Calculated properties

When LaRhNiP2 [I-4m2] is calculated with PBEsol, the lattice constant a is 4.024 Å, the lattice constant c is 9.697 Å, the density is 7.668 g/cm³ and the mean distance to the nearest neighbour is 2.501 Å.

We ran r²SCAN on Sr2Ni2Si5Ge [Amm2, #38] (external pressure of 2 GPa) and found that its lattice constant a is 5.882 Å, its lattice constant b is 5.892 Å, its lattice constant c is 9.804 Å, its density is 4.943 g/cm³, its mean distance to the nearest neighbour is 2.474 Å and its shortest distance from Si to its first shell of neighbours is 2.300 Å.

When AlBAsSb [Pmm2] (+1% biaxial strain in the (001) plane) is calculated with r²SCAN, the lattice constant a is 3.848 Å, the lattice constant b is 3.898 Å, the lattice constant c is 5.631 Å, the density is 4.610 g/cm³, the mean distance to the nearest neighbour is 2.311 Å and the shortest distance from As to its first shell of neighbours is 2.240 Å.

We ran PBEsol on ScGaAlN3 [Imm2, #44] (external pressure of 7.5 GPa) and found that its lattice constant a is 2.971 Å, its lattice constant b is 4.285 Å, its lattice constant c is 8.860 Å, its density is 5.410 g/cm³, its mean distance to the nearest neighbour is 2.049 Å and its shortest distance from N to its first shell of neighbours is 2.014 Å.

When LiSn2I5 [C2] (+2% uniaxial strain along [100]) is calculated with r²SCAN, the lattice constant a is 14.43 Å, the lattice constant b is 6.337 Å, the lattice constant c is 10.10 Å, the density is 4.491 g/cm³, the mean distance to the nearest neighbour is 2.991 Å and the shortest distance from I to its first shell of neighbours is 2.896 Å.

When Zn4SnGeO8 [F-43m, #216] is calculated with r²SCAN, the lattice constant a is 8.494 Å, the density is 6.297 g/cm³ and the mean distance to the nearest neighbour is 1.928 Å.

We ran r²SCAN on In3AlAsP3 [Pmm2, #25] and found that its lattice constant a is 4.137 Å, its lattice constant b is 8.248 Å, its lattice constant c is 5.851 Å, its density is 4.486 g/cm³ and its mean distance to the nearest neighbour is 2.472 Å.

We ran r²SCAN on Co2Al2Si [P-3m1, #164] and found that its lattice constant a is 3.861 Å, its lattice constant c is 4.906 Å, its density is 5.242 g/cm³, its mean distance to the nearest neighbour is 2.367 Å, its shortest distance from Al to its first shell of neighbours is 2.422 Å and its longest distance from Al to its first shell of neighbours is 2.831 Å.

We ran r²SCAN on InGa3P3Sb [P3m1, #156] (external pressure of 2 GPa) and found that its lattice constant a is 4.008 Å, its lattice constant c is 13.26 Å, its density is 4.849 g/cm³, its mean distance to the nearest neighbour is 2.408 Å, its shortest distance from In to its first shell of neighbours is 2.496 Å and its longest distance from In to its first shell of neighbours is 2.539 Å.

We ran HSE06+D3 on Mo2SSe2Te [Pm] (-2% biaxial strain in the (001) plane) and found that its lattice constant a is 5.561 Å, its lattice constant b is 3.219 Å, its lattice constant c is 6.950 Å, its density is 7.009 g/cm³, its mean distance to the nearest neighbour is 2.465 Å and its shortest distance from Se to its first shell of neighbours is 2.494 Å.

When AlHf4N4 [I4/m, #87] (external pressure of 8 GPa) is calculated with r²SCAN, the lattice constant a is 6.910 Å, the lattice constant c is 4.465 Å, the density is 12.41 g/cm³, the mean distance to the nearest neighbour is 2.129 Å, the shortest distance from Al to its first shell of neighbours is 2.093 Å and the longest distance from Al to its first shell of neighbours is 2.093 Å.

When spinel germanium(IV) nitride (external pressure of 2.5 GPa) is calculated with r²SCAN, the lattice constant a is 8.188 Å, the density is 6.628 g/cm³, the mean distance to the nearest neighbour is 1.914 Å, the shortest distance from Ge to its first shell of neighbours is 1.887 Å, the longest distance from Ge to its first shell of neighbours is 1.984 Å and the change in volume is -0.983 %. Experimentally, Ge3N4 (Fd-3m) at ambient pressure has a = 8.213 Å (powder, X-ray diffraction). Experimentally, Ge3N4 (γ, spinel, Fd-3m) at ambient pressure has a density of 6.57 g/cm³.

When HfPbSe3Te [P3m1, #156] (biaxially strained by +1.6% in the (0001) plane) is calculated with r²SCAN+D3(BJ), the lattice constant a is 3.966 Å, the lattice constant c is 12.56 Å, the density is 7.282 g/cm³, the mean distance to the nearest neighbour is 2.791 Å, the shortest distance from Se to its first shell of neighbours is 2.686 Å and the longest distance from Se to its first shell of neighbours is 2.822 Å.

We ran r²SCAN on GaBAs2 [P-4m2, #115] (external pressure of 9 GPa) and found that its lattice constant a is 3.562 Å, its lattice constant c is 5.242 Å, its density is 5.751 g/cm³, its mean distance to the nearest neighbour is 2.159 Å, its shortest distance from B to its first shell of neighbours is 2.102 Å and its longest distance from B to its first shell of neighbours is 2.102 Å.

When tetragonal rutile stannic oxide is calculated with r²SCAN, the lattice constant a is 4.760 Å, the lattice constant c is 3.201 Å, the density is 6.902 g/cm³, the mean distance to the nearest neighbour is 2.059 Å and the mean distance from Sn to its 6 nearest neighbours is 2.064 Å. In experiments on it, a = 4.74, c = 3.19 Å (rutile) and the density is 6950 kg/m³ (tetragonal, 293 K).

We ran r²SCAN on Ti2Pt2GeSi [P-4m2, #115] (biaxially strained by -2.4% in the (001) plane) and found that its lattice constant a is 4.077 Å, its lattice constant c is 6.092 Å, its density is 9.621 g/cm³, its mean distance to the nearest neighbour is 2.536 Å, its shortest distance from Ge to its first shell of neighbours is 2.571 Å and its longest distance from Ge to its first shell of neighbours is 2.571 Å.

When CsK4H5 [C2/m] (-0.5% biaxial strain in the (001) plane) is calculated with r²SCAN, the lattice constant a is 13.56 Å, the lattice constant b is 4.070 Å, the lattice constant c is 10.14 Å, the density is 2.002 g/cm³, the mean distance to the nearest neighbour is 2.793 Å and the shortest distance from Cs to its first shell of neighbours is 3.048 Å.

When LuCoPO [P4/nmm, #129] (biaxially strained by -0.75% in the (001) plane) is calculated with r²SCAN, the lattice constant a is 3.744 Å, the lattice constant c is 7.799 Å, the density is 8.535 g/cm³, the mean distance to the nearest neighbour is 2.180 Å, the shortest distance from P to its first shell of neighbours is 2.185 Å and the longest distance from P to its first shell of neighbours is 2.185 Å.

We ran r²SCAN on YZr3N4 [Cmmm] and found that its lattice constant a is 6.593 Å, its lattice constant b is 9.302 Å, its lattice constant c is 3.282 Å, its density is 6.907 g/cm³ and its mean distance to the nearest neighbour is 2.299 Å.

When Ca2Cu2AsSb [Amm2, #38] is calculated with r²SCAN, the lattice constant a is 8.093 Å, the lattice constant b is 4.305 Å, the lattice constant c is 7.455 Å, the density is 5.164 g/cm³, the mean distance to the nearest neighbour is 2.708 Å and the mean distance from Sb to its 3 nearest neighbours is 2.485 Å.

When Ti2FeIr2PdAl2 [P-4m2, #115] (biaxially strained by -1% in the (001) plane) is calculated with r²SCAN, the lattice constant a is 4.173 Å, the lattice constant c is 6.384 Å, the density is 10.40 g/cm³, the mean distance to the nearest neighbour is 2.599 Å, the shortest distance from Ti to its first shell of neighbours is 2.572 Å and the longest distance from Ti to its first shell of neighbours is 3.318 Å.

When BaPtInSn2 [Imm2, #44] is calculated with r²SCAN, the lattice constant a is 4.814 Å, the lattice constant b is 4.955 Å, the lattice constant c is 11.36 Å, the density is 8.389 g/cm³ and the mean distance to the nearest neighbour is 2.850 Å.

We ran r²SCAN on PtCuAl [Imm2, #44] and found that its lattice constant a is 2.795 Å, its lattice constant b is 3.524 Å, its lattice constant c is 8.213 Å, its density is 11.72 g/cm³ and its mean distance to the nearest neighbour is 2.610 Å.

When InGaBP3 [Cm, #8] is calculated with HSE06, the lattice constant a is 12.41 Å, the lattice constant b is 3.675 Å, the lattice constant c is 5.404 Å, the density is 4.314 g/cm³, the mean distance to the nearest neighbour is 2.147 Å and the mean distance from Ga to its 4 nearest neighbours is 2.353 Å.

When CsPbTlCl6 [P312] is calculated with r²SCAN, the lattice constant a is 7.255 Å, the lattice constant c is 7.531 Å, the density is 3.663 g/cm³ and the mean distance to the nearest neighbour is 2.748 Å.

We ran r²SCAN on LaCoNiP2 [I-4m2, #119] and found that its lattice constant a is 3.807 Å, its density is 6.557 g/cm³, its mean distance to the nearest neighbour is 2.416 Å, its shortest distance from La to its first shell of neighbours is 3.137 Å and its longest distance from La to its first shell of neighbours is 3.371 Å.

When NbCoNiAl [F-43m, #216] (external pressure of 6 GPa) is calculated with r²SCAN, the lattice constant a is 5.903 Å, the density is 7.672 g/cm³, the mean distance to the nearest neighbour is 2.556 Å, the shortest distance from Al to its first shell of neighbours is 2.556 Å, the longest distance from Al to its first shell of neighbours is 2.556 Å and the change in volume is -2.974 %.

We ran PBEsol on ScHfIr2 [P4/mmm, #123] and found that its lattice constant a is 3.105 Å, its lattice constant c is 6.924 Å, its density is 15.12 g/cm³ and its mean distance to the nearest neighbour is 2.791 Å.

We ran r²SCAN on Ba2Mg2SeS3 [Pmm2] (-1% uniaxial strain along [001]) and found that its lattice constant a is 4.304 Å, its lattice constant b is 5.095 Å, its lattice constant c is 9.536 Å, its density is 3.958 g/cm³, its mean distance to the nearest neighbour is 2.674 Å and its shortest distance from Mg to its first shell of neighbours is 2.461 Å.

We ran r²SCAN on RbMoTeO6 [P312, #149] (+1% [0001] uniaxial strain) and found that its lattice constant a is 5.327 Å, its lattice constant c is 6.243 Å, its density is 4.383 g/cm³, its mean distance to the nearest neighbour is 2.064 Å, its shortest distance from O to its first shell of neighbours is 1.948 Å and its longest distance from O to its first shell of neighbours is 1.976 Å.

When ZrGeTe [P4/nmm] is calculated with PBEsol, the lattice constant a is 3.847 Å, the lattice constant c is 8.546 Å, the density is 7.653 g/cm³ and the mean distance to the nearest neighbour is 2.843 Å. In the lab, it shows a = 3.867, c = 8.579 Å (tetragonal ZrSiS-type (PbFCl-type), single crystal, 300 K, single-crystal X-ray diffraction) and a density of 7.51 g/cm³ (tetragonal, directly measured, not X-ray).

When Li10N3Br [P-6m2, #187] is calculated with HSE06, the lattice constant a is 7.334 Å, the lattice constant c is 3.839 Å, the density is 1.777 g/cm³, the mean distance to the nearest neighbour is 2.030 Å, the shortest distance from Br to its first shell of neighbours is 2.873 Å and the longest distance from Br to its first shell of neighbours is 2.873 Å. As measured, Li10N3Br (P-6m2) has a = 7.416, c = 3.865 Å (powder X-ray diffraction).